How well do first-principles methods describe C5H5Ag2Cl2NS (P21/c)?

Volume: calculated: r2SCAN+rVV10 12.79 Å³/atom | lab: 13.36 Å³/atom (293 K, diffraction)